Calculated properties

Within PBEsol, Ta2CO in P4/mmm, no. 123 is found to have a bulk modulus B of 303 GPa. La3O4Br in P4/mmm, no. 123 (fixed Ac3O4Br cell) was studied in r2SCAN, where its mean nearest-neighbour (NN) spacing equals 2.559 Å and its mean first-shell distance ⟨R⟩ for the La site equals 2.459 Å. KGaO2 (potassium metagallate) in Pna2_1, no. 33 was studied in PBEsol, where its electron effective mass equals 0.38 m_0. Within PET-OMAD-S (machine-learned potential), ZrNbV4 in F-43m (remark: without LO-TO splitting) is found to have a highest Γ-point phonon frequency of 319 cm-1. Rb2NaRhI2Br4 in C2/m, no. 12 was studied in r2SCAN, where its crystallographic density Dx equals 4.076 g/cm3, its mean nearest-neighbour (NN) spacing equals 2.782 Å, its cell length a equals 13.14 Å, its lattice constant b equals 7.673 Å, its unit cell dimension c equals 7.182 Å and its β angle of the conventional unit cell equals 101.6 degrees. Sr3S2Se in P-3m1, no. 164 was studied in HSE06, where its mean atomic volume equals 28.6 A^3/atom. Y2BiO2 in I4/mmm (+4.5% uniaxial strain along [100], other dimensions held) was studied in r2SCAN, where its mean nearest-neighbour (NN) spacing equals 2.504 Å, its d_min(Y–first shell) equals 2.224 Å and its longest center-to-vertex distance in the Y coordination polyhedron equals 2.272 Å. Within PBEsol, Na2Hf3ZrN6 in Cm, no. 8 is found to have a low-frequency dielectric constant of 33.3. Within HSE06, Ba4Zn in I4/m, no. 87 is found to have a mean atomic volume of 52.5 A^3/atom. CsK3Se2 in P-4m2, no. 115 was studied in LDA, where its directional harmonic mean hole mass ⟨1/mh*⟩⁻¹ equals 2.021 m_0. Within optB88-vdW, ScPtCuIn in F-43m, no. 216 is found to have a density of states N(E) averaged over approximately EF ± 0.2 eV of 0.547 states/eV per atom and a ⟨vF⟩ of 5.489 10⁵ m/s. BaAg2Sb4 in Fddd, no. 70 was studied in MS1 (remark: doubtful: it includes the strain energy of another functional's geometry), where its formation energy per atom equals -0.21 eV per atom. Ta2VCu in P4_2/mmc, no. 131 was studied in SevenNet-0 (machine-learned potential), where its GH equals 40.72 GPa, its aggregate Young's modulus Y (VRH) equals 113.9 GPa, its elastic tensor component C11 equals 303.8 GPa, its elastic tensor component C12 equals 112.0 GPa, its elastic tensor component C13 equals 133.6 GPa and its elastic tensor component C33 equals 321.2 GPa. BaTe in Pm-3m (at 1.5 GPa) was studied in r2SCANh, where its mean atomic volume equals 36.6 A^3/atom. When BaTe (Fm-3m) at ambient pressure is measured, the volume is 42.62 Å³/atom (diffraction). FeCoPd2P2 in P-4m2, no. 115 was studied in optB88-vdW, where its density of states N(E) averaged over approximately EF ± 0.4 eV equals 0.632 states/eV per atom. Within r2SCAN, K2MgCdP2 in P-4m2, no. 115 is found to have an electron effective mass of 0.18 m_0. Ba2ZrSnO6 in Fm-3m was studied in HSE06, where its formation energy per atom equals -2.86 eV per atom. CsYHgBr6 in P312 (at 1 GPa) was studied in r2SCAN, where its calculated direct band gap equals 2.472 eV. MgFePt2 in P4/mmm (+0.5% biaxial strain in the (001) plane) was studied in PBEsol, where its calculated band gap equals 0.00 eV. Mo3Ni2 in C2/m, no. 12 was studied in PBEsol, where its bulk modulus B equals 266 GPa. Within r2SCAN, Pb3CdSe4 in C2/m, no. 12 (-2.25% biaxial strain parallel to (010)) is found to have a ΔE vs. the undeformed cell of 8.022 meV per atom and an average in-plane stress (σxx + σyy)/2 (tensile > 0) of -2.112 GPa. wurtzite ZnTe in P63mc (-1.2% biaxial strain in the (0001) plane) was studied in PBEsol, where its ΔE vs. the undeformed cell equals 3.437 meV per atom and its average in-plane stress (σxx + σyy)/2 (tensile > 0) equals -1.347 GPa. Sc2In2AlN5 in R3m, no. 160 was studied in HSE06, where its calculated band gap equals 2.98 eV. PtAlO4 in Cmmm, no. 65 was studied in PBEsol, where its longitudinal sound velocity vl (polycrystalline) equals 6.820 km/s, its speed of sound (shear waves, polycrystal) equals 3.651 km/s and its Debye temperature from elastic constants equals 565.4 K. Within r2SCAN, cubic K2LiAlH6 (at 4.5 gigapascals) is found to have a lowest zone-center optical phonon frequency (negative if imaginary) of 180.0 cm-1, an ε∞ (isotropic average) of 3.370, a zero-frequency electronic refractive index (directional average) of 1.836 and a signed birefringence (nε − nω) of 0.000. Within evGW@r2SCAN, Si3GeO8 in Pmmm, no. 47 is found to have a calculated direct band gap of 7.831 eV. Sc2Ni2Ge in Immm was studied in HSE03, where its calculated band gap equals 0.00 eV. Cu2Al in Fm-3m was studied in HISS, where its mean atomic volume equals 15.4 A^3/atom. Within HISS, Sr2PtAl in R3m, no. 160 (-2% [11-20] uniaxial strain) is found to have a density of states N(E) averaged over approximately EF ± 0.2 eV of 0.644 states/eV per atom, a ⟨vF⟩ of 5.458 10⁵ m/s, a ΔE vs. the undeformed cell of 1.307 meV per atom and an applied uniaxial stress (σ > 0 for tension) of -0.433 GPa. SnS (tin monosulfide) in P3m1, no. 156 (+0.75% biaxial strain parallel to (0001)) was studied in r2SCAN+rVV10, where its mean atomic volume equals 27.8 A^3/atom. Experimentally, unstrained SnS (Pnma) has a volume of 24.54 Å³/atom (diffraction). Within LAK, PbB2SnO6 in R-3 (+1% uniaxial strain along [0001]) is found to have a calculated direct band gap of 4.834 eV. AlN (aluminum nitride) in P4_2/mnm, no. 136 (-1.5% [110] uniaxial strain) was studied in HLE16, where its calculated band gap equals 4.80 eV. When unstrained AlN (2H, P63mc) is measured, the band gap is 6.2 eV (direct).